Simulation summary

SevenNet-l3i5 (machine-learned potential) run on LaPdZn (space group No. 62), ε_[001] = +2%, uniaxial (remark: doubtful: it relaxed to a cell whose proportions differ from the given one's by over 8%) finished: cell volume per atom = 22 Å^3/atom
r2SCAN+D3(BJ) run on AuCl3 (space group P21/c), +0.5% biaxial strain in the (001) plane (remark: doubtful) finished: harmonic mean of the directional hole effective masses = 2.228 m_0
PBEsol run on RbIBr6 (space group No. 166) finished: theoretical direct band gap = 0.520 eV
HSE06 run on Sc6AlGaO2 (space group Fmmm), -0.5% uniaxial strain along [010] finished: cell volume per atom = 17 Å^3/atom
SOGGA11 run on Ni2CuSn (space group Fm-3m), +2% uniaxial strain along [110] finished: cell volume per atom = 14 Å^3/atom [experimental value: unstrained Ni2CuSn (Fm-3m): volume 13.05 Å³/atom (diffraction)]
G0W0+BSE run on carbon dioxide (space group No. 64) finished: lowest direct exciton binding energy = 4.803 eV, RI at 589 nm (incl. excitons) = 1.477 [experimental value: CO2 (cubic): refractive index 1.4 (at 589 nm, solid CO2)]
HSE06 run on SnZnSe2 (space group P3m1) (remark: doubtful: it includes the strain energy of another functional's geometry) finished: formation energy per atom = -0.5 eV per atom
SevenNet-l3i5 (machine-learned potential) run on Mg2AlVO6 (space group R3) finished: single-crystal elastic constant C44 = 59.72 GPa, ν_VRH = 0.299, longitudinal sound velocity vl (polycrystalline) = 8.219 km/s, shear sound speed (polycrystalline) = 4.401 km/s, Debye temperature from elastic wave velocities = 678.5 K
TM run on Pd9NiAg2 (space group No. 123), -3% biaxial strain parallel to (001), zero out-of-plane strain finished: density of states within about 0.4 eV of the Fermi energy = 1.089 states/eV per atom, electron spin polarization in an energy window around EF = -21.21 %
PET-OMAD-S (machine-learned potential) run on Be2Zn3S4Te (space group No. 160) (remark: without LO-TO splitting) finished: maximum zone-center phonon frequency (no LO-TO splitting) = 612 1/cm
HSE12s run on GaCu2Ag (space group No. 123), cell parameters taken from AuCu2Ag finished: theoretical band gap Eg = 0.0 eV
HSE06 run on Hf6Co4Cu5Au (space group No. 38), ε_[001] = -1.6%, uniaxial finished: density of states within about 0.4 eV of the Fermi energy = 0.419 states/eV per atom, energy relative to the unstrained structure = 2.201 meV atom⁻¹, σ_uniaxial (tensile > 0) = -2.631 GPa
PBEsol+DMFT run on thortveitite-type manganese pyrophosphate finished: largest long-lived d-shell local moment in the paramagnetic state = 4.873 Bohr magnetons, max. instantaneous d moment = 4.886 Bohr magnetons
TM run on As10Te3 (space group No. 166), under 1.5 GPa finished: density of states within about 0.4 eV of the Fermi energy = 0.193 states/eV per atom
r2SCAN+rVV10 run on CaPbTl2Se2Br2 (space group No. 160) finished: formation energy per atom = -1.3 eV per atom
HSE06 run on BaCuPb2 (space group No. 63) finished: lowest zone-centre optic mode frequency (negative when imaginary) = 27.26 1/cm
HSE06 run on manganese ditelluride (space group No. 227) finished: magnetization M = 1.1 Bohr magnetons per atom
r²SCAN run on GaSnBi (space group I4mm), +1% biaxial strain in the (100) plane finished: density of states within about 0.2 eV of the Fermi energy = 0.491 states/eV per atom, average band velocity magnitude at EF = 11.20 10⁵ m/s, mean biaxial stress (tension positive) = 0.631 GPa
r²SCAN run on YAu5Al2 (space group No. 139) finished: theoretical band gap Eg = 0.0 eV
SevenNet-0 (machine-learned potential) run on Cd7MgSeTe7 (space group No. 160) (remark: without LO-TO splitting) finished: maximum zone-center phonon frequency (no LO-TO splitting) = 250 1/cm
PBEsol run on Ti2AlC MAX phase (space group P63/mmc) finished: formation energy per atom = -0.8 eV per atom
r²SCAN run on C4H5N2O3P (space group P21/c), at 1 GPa finished: theoretical band gap Eg = 2.7 eV
LDA run on La2Pd4GeSb3 (space group No. 115) (remark: doubtful) finished: density of states within about 0.2 eV of the Fermi energy = 0.387 states/eV per atom
HSE06 run on CuCo2Al3 (space group No. 139) finished: cell volume per atom = 12 Å^3/atom